Computed values

formula; symmetry; case; method; remark; computed lowest direct band-gap energy E_dir [eV]; experiment
TiO2-B (100); -; 11.6 Å thin film; DFT-PBEsol; doubtful: a label or description may not fit the structure that was computed; 2.018; bulk TiO2 (anatase, I41/amd): smallest direct gap 3.98 eV (experiment quoted from earlier work)
rhombohedral ZnK4P2 (11-20); R-3m; 11.3 Å thin film; DFT-r2SCAN; -; 0.916; -
cubic MgO; F-43m; -; HSE06@PBE; -; 5.073; MgO (Fm-3m): band gap 7.67 eV (ground-state structure, not zinc-blende)
beta-SiC (110); -; 7.8 Å layer with hydrogen surface passivation; DFT-PBEsol; -; 2.076; bulk SiC (cubic, F-43m): smallest direct gap 6.0 eV (300 K)
beta-CdH2O2; -; 2D slab, thickness of 3 layers; HSE06@PBE; -; 3.560; -
rhombohedral Ga4InAs4Sb (11-20); R3m; 6.2 Å thin film; PBE+D3(BJ); -; 0.424; -
diamond cubic Si (001); Fd-3m; 6.8 Å layer with hydrogen surface passivation; DFT-HSE06; -; 2.407; bulk Si (diamond, Fd-3m): smallest direct gap 3.4 eV (approximate)
β-PbO; Pbcm; -; HSEsol; -; 3.039; PbO (P4/nmm): smallest direct gap 2.84 eV (300 K, optical absorption)
trigonal ordered Ga0.5Al0.5Bi (11-20); P3m1; 8.9 Å thin film; DFT-PBEsol; -; 0.715; -
4H-Ge; P63/mmc; (0001) surface, 6.6 Å film, hydrogen-capped; DFT (LDA); -; 0.616; -
tetragonal ordered In0.5Al0.5P (100); P-4m2; 10.0 Å thin film; DFT-PBEsol; -; 1.315; In0.5Al0.5P (zincblende random alloy, F-43m): smallest direct gap 2.6 eV (film, low-temperature optical absorption)
WMoO4; Cm; -; DFT (LDA); -; 1.316; -